Y5Sn3 (P63/mcm): calculated and measured properties

Volume
- calculated, PBE+D3: 27.69 Å³/atom
- calculated, HSE: 28.47 Å³/atom
- calculated, LDA: 26.75 Å³/atom
- calculated, rVV10: 28.91 Å³/atom
- calculated, r2SCAN+D3: 28.18 Å³/atom
- calculated, GGA-PBEsol: 27.46 Å³/atom
- calculated, RPBE: 29.49 Å³/atom
- calculated, r2SCAN+rVV10: 28.3 Å³/atom
- calculated, PBE0: 28.42 Å³/atom
- calculated, SevenNet-0 (machine-learned potential): 28.81 Å³/atom
- calculated, MS2: 29.45 Å³/atom
- calculated, GGA-PBE: 28.69 Å³/atom
- calculated, r²SCAN: 28.64 Å³/atom
- calculated, B3LYP: 29.3 Å³/atom
- lab: 28.03 Å³/atom (diffraction)

Lattice constant c
- calculated, r²SCAN: 6.595 Å
- calculated, HSE: 6.578 Å
- calculated, PBE+D3: 6.481 Å
- calculated, HSEsol: 6.507 Å
- calculated, PBE0: 6.577 Å
- calculated, vdW-DF3-opt2: 6.515 Å
- calculated, GGA-PBEsol: 6.477 Å
- calculated, GGA-PBE: 6.581 Å
- calculated, r2SCAN0: 6.592 Å
- calculated, revPBE+D3: 6.447 Å
- calculated, LDA: 6.411 Å
- calculated, RPBE: 6.65 Å
- calculated, r2SCAN+D4: 6.569 Å
- calculated, rev-vdW-DF2: 6.526 Å
- lab: 6.536 Å (precipitate in Ti alloy)

Lattice constant a
- calculated, GGA-PBEsol: 8.866 Å
- calculated, r²SCAN: 8.957 Å
- calculated, r2SCAN0: 8.933 Å
- calculated, HSE: 8.941 Å
- calculated, LDA: 8.78 Å
- calculated, MS2: 9.048 Å
- calculated, BEEF-vdW: 8.99 Å
- calculated, vdW-DF2: 9.117 Å
- calculated, HSEsol: 8.869 Å
- calculated, PBE0: 8.935 Å
- calculated, r2SCAN+D4: 8.936 Å
- calculated, rev-vdW-DF2: 8.91 Å
- calculated, r2SCAN+rVV10: 8.93 Å
- calculated, GGA-PBE: 8.971 Å
- lab: 8.902 Å (precipitate in Ti alloy)